Compound & Space group & System & observed & Method & Remark & Result \\
\hline
Cu₂BeGeS₄ & I4̄2m & - & - & HSE & - & calculated band gap 1.55 eV \\
CaYb2O4 & Pnma & - & - & r²SCAN & - & shear modulus 71 GPa; Young's modulus 178 GPa \\
Ni7PdSi8 & P-1 & dilute Cr solute & - & r²SCAN & - & heat of solution of Cr 0.11 eV; heat of solution of Cr at saturation 0.70 eV; change of volume by one atom of Cr -2.5 Å³ \\
olivine Mn₂GeO₄ & - & - & bulk modulus 123 GPa (olivine, powder, 300 K, high-pressure synchrotron x-ray diffraction) & r2SCAN+U & - & bulk modulus 121 GPa \\
ordered BeTe₀.₆Se₀.₄ & C2 & - & - & HSE & - & calculated least direct gap 3.24 eV \\
(1 0 2) HfMoN₂ surface & Pnma & - & - & r²SCAN & - & surface energy 2.15 J/m2 \\
(1 1 0) K₂ZnGeTe₄ surface & I4̄2m & - & - & r2SCAN+rVV10 & may be polar & surface energy 0.73 J/m2 \\
Zr₄Pd₂N & Fd3̄m & - & - & r²SCAN & - & volume 17.4 Å³/atom \\
ScZrAs2 & I41/amd & - & - & r²SCAN & - & calculated band gap 0.00 eV \\
BaCu2Te2 & Pnma & - & - & HSE & - & complexity factor of the holes in HSE06 1.0; hole mass in HSE06, in the lightest direction 0.25 mₑ; hole mass in HSE06, in the heaviest direction 0.84 mₑ; least vertical distance from the holes' band to the next, near its edge, in HSE06 0.14 eV; assured complexity factor of the holes in HSE06 1.0; assured density-of-states mass of the holes in HSE06 0.44 mₑ \\
(112̄0) YPt₂In surface & P6₃/mmc & - & - & r²SCAN & - & work function 3.97 eV \\
ScZr₃₀Sn₁₈Si₅ & R3̄m & - & - & r²SCAN & - & volume 21.5 Å³/atom \\